Calculated properties

[DFT (r2SCAN)] Pb13Si3 (space group P3m1): electronic DOS in a window of about ±0.4 eV centered on the Fermi energy = 0.351 states/eV per atom
[rev-vdW-DF2] Sn2Cd2SeTe3 (space group Pmm2), -2.4% uniaxial strain parallel to [001]: atomic volume = 28.6 Å³/atom
[DFT (r2SCAN)] beta-Sn3N4 (space group P63/m): C33 = 274.3 GPa, C44 = 35.83 GPa
[BLYP] SiAl7 (space group P4/mmm): atomic volume = 17.4 Å³/atom
[GFN1-xTB (tight binding)] SiGe (space group P-3m1), -4.5% uniaxial strain along [0001]: lowest zone-center optical phonon frequency (negative if imaginary) = 42.70 cm^-1
[PET-OMat-S (machine-learned potential)] bcc cobalt: total energy relative to the hexagonal close-packed (A3) phase = 102.3 meV per atom
[DFT (PBE)] Ga3InO6 (space group Cm), at 4 GPa (remark: doubtful): hole conductivity effective mass (directional harmonic mean) = 1.918 m_0
[WC] cubic lithium sulfide, biaxially strained by +1% in the (001) plane: strain energy Es = 0.898 meV per atom, average of the two in-plane principal stresses (tension taken as positive) = 0.901 GPa
[r²SCAN+rVV10] Sr2ZrRuO6 (space group I4/m), biaxially strained by -3% in the (001) plane (remark: doubtful: the average over energy may be far from the value at the Fermi level itself, and can even change the other way): electronic DOS in a window of about ±0.2 eV centered on the Fermi energy = 0.275 states/eV per atom
[DFT (PBEsol)] B1 strontium sulfide (remark: without LO-TO splitting): top zone-centre optical mode = 185 cm^-1; vs experiment: zone-centre TO phonon = 194 cm⁻¹ (NaCl type)
[rev-vdW-DF2] c-boron phosphide: atomic volume = 11.7 Å³/atom; vs experiment: volume = 11.68 Å³/atom (diffraction)
[DFT (PBEsol)] cubic strontium titanate: atomic volume = 11.9 Å³/atom; vs experiment: volume = 11.91 Å³/atom (diffraction)
[SevenNet-l3i5 (machine-learned potential)] Mo2Ag2Cu (space group I4mm) (remark: without LO-TO splitting): top zone-centre optical mode = 267 cm^-1
[MACE-MPA-0+D3(BJ) (machine-learned potential)] MoSeTe (space group P63mc): C44 = 13.03 GPa, νH = 0.271
[PET-OMAD-S (machine-learned potential)] rock-salt PbSe (space group Fm-3m), -3% uniaxial strain along [111], other dimensions held: strain energy Es = 4.959 meV per atom, uniaxial tensile stress (negative in compression) = -1.880 GPa
[SevenNet-0 (machine-learned potential)] TaNb4N5 (space group R-3m): G_VRH = 42.51 GPa, isotropic Young's modulus in the Voigt–Reuss–Hill (VRH) scheme = 120.2 GPa, C11 = 300.3 GPa, C12 = 190.5 GPa, C13 = 212.9 GPa, C33 = 247.6 GPa
[PET-OMat-S (machine-learned potential)] TaTiO4 (space group Pmmm): G_VRH = 92.99 GPa, isotropic Young's modulus in the Voigt–Reuss–Hill (VRH) scheme = 244.2 GPa, νH = 0.313, longitudinal wave velocity of the polycrystalline aggregate = 6.958 km s⁻¹, transverse elastic wave velocity in the polycrystal = 3.628 km s⁻¹, Debye temperature from elastic constants = 535.9 K
[DFT (PBE)] NdIrAuSi3 (space group P-6m2): magnetic moment per atom = 0.57 μB per atom
[DFT (PBE)] half-Heusler TiNiSi: bulk modulus K = 156 GPa
[rev-vdW-DF2] AlHfGeN (space group P-6m2), at 1.5 GPa: atomic volume = 18.0 Å³/atom
[DFT (PBE)] beta-beryllium oxide, biaxially strained by -2% in the (001) plane: atomic volume = 7.1 Å³/atom; vs experiment: unstrained BeO (P42/mnm): volume = 6.97 Å³/atom (diffraction)
[DFT (r2SCAN)] InGaSeTe (space group Fmmm), +0.75% biaxial strain in the (001) plane: atomic volume = 29.0 Å³/atom
[MACE-MPA-0 (machine-learned potential)] Sr2RuTaO6 (space group P4/mmm): lowest zone-center optical phonon frequency (negative if imaginary) = 65.92 cm^-1
[DFT (PBE)] Ta2W3MoN6 (space group Amm2), +4.5% uniaxial strain parallel to [010]: maximum first-shell bond length around nitrogen = 2.254 Å, average strain perpendicular to the loading direction = -0.960 %
[PET-OMat-S (machine-learned potential)] Rb2WI6 (space group Fm-3m): atomic volume = 43.7 Å³/atom
[optB88-vdW] zirconium ditelluride (ZrTe2) (space group P-3m1), biaxially strained by +2% in the (0001) plane (remark: without LO-TO splitting): top zone-centre optical mode = 201 cm^-1
[DFT (LDA)] Ni4SiGe3 (space group Pm): electronic DOS in a window of about ±0.2 eV centered on the Fermi energy = 0.297 states/eV per atom
[DFT (r2SCAN)] Ba3FeIr2O9 (space group P63/mmc): maximum spin magnetic moment on a single atom = 3.970 Bohr magnetons
[DFT (PBEsol)] InGaN2 (space group P3m1), -2.4% biaxial strain in the (0001) plane: atomic volume = 12.9 Å³/atom
[revTPSS] HfSnO4 (space group I41md), at 15 GPa: hole conductivity effective mass (directional harmonic mean) = 1.647 m_0
[DFT (PBE)] FePb2TaO6 (space group Fm-3m), -1% uniaxial strain parallel to [001] (remark: not the ground state): maximum spin magnetic moment on a single atom = 3.918 Bohr magnetons, strain energy Es = 21.47 meV per atom, uniaxial tensile stress (negative in compression) = -5.012 GPa; vs experiment: unstrained FePb2TaO6 (alloy, R3m): ordered moment = 3.08 μB (for Fe, 10 K, neutron powder diffraction)
[DFT (LDA)] anatase-type tin dioxide, +1% uniaxial strain parallel to [001]: strain energy Es = 0.471 meV per atom, uniaxial tensile stress (negative in compression) = 1.336 GPa